First-principles data

compound & symmetry & system & expt. & method & remark & result \\
\hline
In2SnO5 & Cmcm & - & - & r²SCAN & - & G 54 GPa; elastic modulus 147 GPa \\
Y2MoO6 & P2_12_12_1 & - & - & r2SCAN+U & - & net magnetic moment μ 0.00 Bohr magnetons per atom \\
Ga2GeTe & I-42d & - & - & r²SCAN & - & lowest antisite pair formation energy 0.60 eV \\
TaVNi & Amm2 & - & - & r²SCAN & - & G 94 GPa; elastic modulus 247 GPa \\
Sr2NiH5 & I4mm & - & - & HSE06 & - & computed electronic band gap 0.94 eV \\
BiCu8Ga7O16 & P1 & - & - & r²SCAN & - & r2SCAN high-frequency relative permittivity 5.87 \\
UIr2 & Fd-3m & (110) surface & - & RPBE & - & energy of sulfur adsorption with the revised Perdew–Burke–Ernzerhof (RPBE) functional -2.17 eV \\
BiNi2InO6 & R3 & - & - & r²SCAN & - & mass per unit volume 7.78 g/cm³; energy relative to the most stable decomposition products 50 meV atom⁻¹; cohesion energy 4.37 eV per atom; total DOS at the Fermi energy 0.02 per eV per atom \\
ScAsO3 & R3m & - & - & G₀W₀@r2SCAN & - & computed Eg,dir − Eg (G0W0, no excitonic effects) 0.32 eV \\
Cu2In2Te3S & C2 & - & - & derived from HSE06, and from the study of doping limits (r2SCAN, against HSE06's band edges) & - & energy difference between the n-type and p-type doping limits 1.11 eV \\
wurtz-stannite AgCd2GaS4 & - & - & - & r2SCANh & - & net magnetic moment μ 0.00 Bohr magnetons per atom \\
GeICl3 & P21/m & - & - & r2SCAN+rVV10 & - & computed minimum direct band gap 3.49 eV \\
Tl2Cu2Hf3Se8 & C2/m & - & - & r²SCAN & another defect is cheaper & lowest antisite pair formation energy 2.05 eV \\
AgCuHgGeTe4 & I-4 & - & - & the study of doping limits (r2SCAN, against HSE06's band edges) & - & EF − EV at the p-type doping limit -0.01 eV; n-type doping limit (E_CBM − EF) 0.106 eV \\
CrB-type CaSi & Cmcm & - & formation enthalpy = -99.2 kJ/mol (give or take 0.023, at 298 K, from vapour pressures by Knudsen effusion) & r²SCAN & - & E_f -0.61 eV per atom \\
SbAsS3 & Pnma & - & - & r²SCAN & - & r2SCAN high-frequency relative permittivity 10.72 \\
Hf3ZrN4 & P6_3/mmc & - & - & r²SCAN & - & computed electronic band gap 0.00 eV \\
ScIrCu & Imma & (112) face & - & r²SCAN & - & electron work function 4.04 eV \\
iridium diphosphide (IrP2) & P2_1/c & (100) face & - & r2SCAN+rVV10 & - & EA (semi-local DFT) 4.70 eV; ionisation potential from a semi-local functional 5.47 eV \\
NdH2Cl & R-3m & - & - & the study of doping limits (r2SCAN+rVV10, against HSE06's band edges) & - & n-type doping limit (E_CBM − EF) 0.14 eV; EF − EV at the p-type doping limit 0.63 eV; lower of the two doping limits, each measured into the gap from its band edge 0.14 eV \\
Mg4MnPd15 & P4/mmm & (001) face & - & r²SCAN & - & surface energy σ 1.56 J/m² \\
Na2AgSn2 & I4_1/amd & - & - & r2SCAN+rVV10 & - & E_f -0.20 eV per atom \\
YFe2Ga & Pmma & - & - & r²SCAN & - & mass per unit volume 6.55 g/cm³; energy relative to the most stable decomposition products 87 meV atom⁻¹; cohesion energy 4.37 eV per atom; total DOS at the Fermi energy 0.53 per eV per atom \\
MnSb2Se4 & R-3m & scheme: MBD-FI, parts: layers & - & HSE06+TS (on r2SCAN+rVV10's structures, with its gain from restacking) & - & HSE06 exfoliation energy E_exf with TS dispersion correction 16.98 meV/Å^2 \\